First-principles data

triclinic Bi$_4$O$_7$ (P$\bar{1}$) by G0W0 with spin-orbit coupling -> theoretical band gap 2.3 eV; vs lab value: band gap 1.82 eV (powder, UV-vis diffuse reflectance)